Simulation summary

## CsCl-type ZnAg
DFT (PBE) results
mean atomic volume: 16.1 Å3/atom
lab value: volume = 15.72 Å³/atom (diffraction)

## SnZn4SiO8 (F-43m, #216)
PBE+D3 results
remark: doubtful
hole conductivity effective mass (directional harmonic mean): 2.071 m₀

## SnGeSe4 (P-3m1), +2.4% uniaxial strain along [0001], other dimensions held
r2SCAN+D3(BJ) results
average nearest-neighbor distance: 2.639 angstrom
shortest Sn–neighbor distance in the first coordination shell: 2.683 angstrom
longest Sn–X distance (X = first-shell neighbor): 2.683 angstrom

## HfSc2GeO7 (Cmc21, #36)
mBJ results
effective mass of electrons: 3.81 m₀

## GaAuSe2 (P-3m1, #164)
PET-OMat-S (machine-learned potential) results
second-order elastic constant C11: 64.50 GPa
second-order elastic constant C12: 81.83 GPa
second-order elastic constant C13: 61.37 GPa
second-order elastic constant C33: 116.0 GPa
second-order elastic constant C44: -38.57 GPa

## Mg4GeSiO8 (F-43m, #216)
MACE-MPA-0 (machine-learned potential) results
frequency of the lowest Γ-point optical mode (negative values denote imaginary frequencies): 190.8 1/cm

## magnesium germanium nitride (P3m1, #156), ε_biax = -1.5% in the (0001) plane
PBE0 results
computed minimum direct band gap: 2.242 eV
lab value: MgGeN2 (Pna21): band gap = 4.28 eV (film, optical transmittance)

## ZnCoO2 (P3m1, #156), ε_biax = -1% in the (0001) plane
DFT-LDA results
remark: not the ground state
mean magnitude of the group velocity on the Fermi surface: 1.487 10⁵ m/s
spin polarization near the Fermi level: -43.49 %
maximum atom-resolved spin moment: 2.140 μ_B
energy difference ΔE with respect to the unstrained lattice: 1.655 meV per atom
mean in-plane normal stress in the tension-positive convention: -2.269 GPa

## ZnCdMg2Se4 (R-3m, #166)
DFT (PBEsol) results
density ρ: 5.525 g/cm^3
average nearest-neighbor distance: 2.710 angstrom
cell parameter a: 3.861 angstrom
c: 37.87 angstrom
avg. NN distance at the Se site (6 neighbors): 2.732 angstrom

## Al4PAs2Sb (Pmm2, #25)
PET-OMat-S (machine-learned potential) results
Debye temperature from elastic constants: 375.6 K

## Ge4SSe3 (Pm)
rVV10 results
shortest Se–neighbor distance in the first coordination shell: 2.618 angstrom
longest Se–X distance (X = first-shell neighbor): 2.631 angstrom

## YBO3 (Pm-3m)
DFT (PBEsol) results
mean atomic volume: 8.2 Å3/atom
lab value: YBO3 (Cmcm): volume = 10.89 Å³/atom (diffraction)

## CuBiSO (P4/nmm, #129)
DFT-LDA results
effective mass of electrons: 0.24 m₀

## α-lithium aluminum oxide (R-3m, #166), under 3 GPa pressure
DFT (PBE) results
remark: without LO-TO splitting
highest optical phonon frequency at Γ: 712 1/cm

## Hf3Zr2N5 (R-3m), -3% uniaxial strain along [010]
DFT-LDA results
mean atomic volume: 11.2 Å3/atom

## cubic lead hafnate, relaxed from Pm-3m
HSEsol results
computed bandgap energy: 3.42 eV
lab value: PbHfO3 (perovskite, Pbam): band gap = 3.4 eV (optical measurement)